Computed values

Formula, Space group, Case, Functional, Calculated band gap Eg [eV], measured
C16H4F10N4, "P-1, #2", under 1 GPa, DSH, 4.88, -
Au3Mn2, "I4/mmm, #139", biaxially strained by +3% in the (001) plane, rSCAN, 0.00, -
La6FeBi2, P-62m, on the lattice of Y6FeBi2, PBEsol, 0.00, -
Pb4GeS2Se3, "R-3m, #166", biaxially strained by -0.5% in the (11-20) plane, HISS, 0.77, -
YMg2AsO6, "R3, #146", "R3 ordering, 23% unlike pairs", DD-RSH-CAM, 7.29, -
AuLaSi, "P63mc, #186", -, LDA, 0.00, -
NiAg2W3, "P4/mmm, #123", -, HSE03, 0.00, -
MgCd2Te3, Cc, -0.5% uniaxial strain along [010], MN12-SX, 2.08, -
B2 ScRh, Pm-3m, -, PBEsol+SOC, 0.00, "band gap = 0 eV (CsCl type, a metal, no gap)"
GeSiCSn, "I212121, #24", "ε_[010] = -1%, uniaxial", HSE06, 0.94, -
IrBa2O4, "I4/mmm, #139", "ε_biax = +2% in the (001) plane, all other strains zero", LDA, 0.00, "IrBa2O4 (I4/mmm): band gap = 0.11 eV (film, 295 K, optical absorption edge)"
Rh5Ge, "C2/m, #12", under 9 GPa, rSCAN, 0.00, -
RuTiAs, "P-62m, #189", fixed TiFeAs cell, r2SCAN, 0.00, -
CuGa4MnSe8, R3m, +3% biaxial strain in the (0001) plane, HSE06, 0.00, -
Ru2AgCu3, Amm2, -, HSE06, 0.00, -
Al3AgCu3, "R3, #146", -, HSE06, 0.00, -
C10H10Cl2HgN6O2, "P-1, #2", under 1 GPa, DD-RSH-CAM, 5.53, -
HfZrIr2Co2In2, P-4m2, "-2.4% biaxial strain in the (001) plane, other dimensions held", HSE06, 0.00, -
RuScCa2O6, "C2/m, #12", -, PBEsol+DMFT, 1.07, -
LuF3, "Pm-3m, #221", "ε_[001] = -1.2%, uniaxial", HSE06@PBE, 9.22, -
O, "P42/mnm, #136", under 1.5 GPa, LDA, 0.44, -
C6H8N8O8, "C2/m, #12", under 4.5 GPa, GLLB-SC, 1.31, -
Sc2GeO4, "Fd-3m, #227", under 16 GPa, HSE06, 2.69, -
TiCoCl6, "R-3, #148", fixed MnTiCl6 cell, HSE06, 3.02, -